First-principles data

According to r2SCAN, monoclinic Ti6Sn7O26 (C2/c) (gap: HSE06, wavelength: 589, thickness: 500) has a calculated Kane energy at the minimum direct band gap of 0.00 eV.

At the r2SCAN+D4 level, rhombohedral BiScAlTe3 (R-3m) shows an average volume per atom of 33.3 A^3/atom.

At the PBEsol level, monoclinic phosphorus pentoxide (P2O5) (C2/c) shows a shear modulus μ of 96 GPa and a Young's modulus of elasticity of 240 GPa. When P2O5 (amorphous) is measured, the shear modulus is 12.1 GPa and the Young's modulus is 31.3 GPa (293 K).

According to Boltzmann equation in the hybrid HSE06, Be2Ge3O8 (Pmn21) (temperature: 300) has an average lattice thermal conductivity at 300 K from the Boltzmann transport equation (HSE06) of 30.43 W m-1 K-1, a HSE06-BTE phonon thermal conductivity at 300 K, minimised over all directions of 15.50 W m-1 K-1, a max/min LTC anisotropy at 300 K (DFT-HSE06 + BTE) of 3.09, a mean ratio of phonon linewidth to phonon frequency at 300 K from the Boltzmann equation with HSE06 force constants of 0.80 % and a proportion of lattice thermal conductivity due to interband phonon tunnelling at 300 K (Boltzmann transport, HSE06) of 2.00 %.

According to r2SCAN, cubic LiCa2NiH6 (Fm-3m) has an average volume per atom of 9.2 A^3/atom.

At the r2SCAN level, rhombohedral BiCuTe2 (R3m) (remark: without spin-orbit coupling) shows a calculated energy gap of 0.37 eV.

According to r2SCAN+rVV10, the (210) surface of rock-salt PbTe (Fm-3m) has a surface energy σ of 0.43 J m⁻².

According to r2SCAN, FeB-type manganese monoboride has a net spin moment of 1.04 μB per atom. In the lab, MnB (Pnma) shows a saturation moment per atom of 0.9182 μB (powder, magnetometry).

At the r2SCAN, from the optical spectrum level, orthorhombic Y2Ge3 (Immm) shows a conduction-electron plasma energy of 3.86 eV.

At the r2SCAN+rVV10 level, orthorhombic HgSn8 (Pmm2) (temperature: 300) shows a r2SCAN BTE lattice thermal conductivity along c at 300 K of 1.51 W m-1 K-1.

According to r2SCAN, Pb3HgTi4O12 (I4mm) has a net spin moment of 0.00 μB per atom.

According to r2SCAN, Na2Hg7 (R-3m) has an incompressibility of 26 GPa.

According to PBEsol, CaZn2Ga2Ge2 (P-3m1) has a net spin moment of 0.00 μB per atom.

At the r2SCAN level, 3R-Nb2CS2 shows an incompressibility of 55 GPa.

According to r2SCAN+U, rhombohedral LiCo4GaO8 (R-3m) has a four-phonon scattering fraction for heat-carrying modes at 300 K from the Boltzmann transport equation with r2SCAN+U of 1.7 %.

According to r2SCAN, RaSiO3 (P212121) has a r2SCAN electronic dielectric constant of 2.86.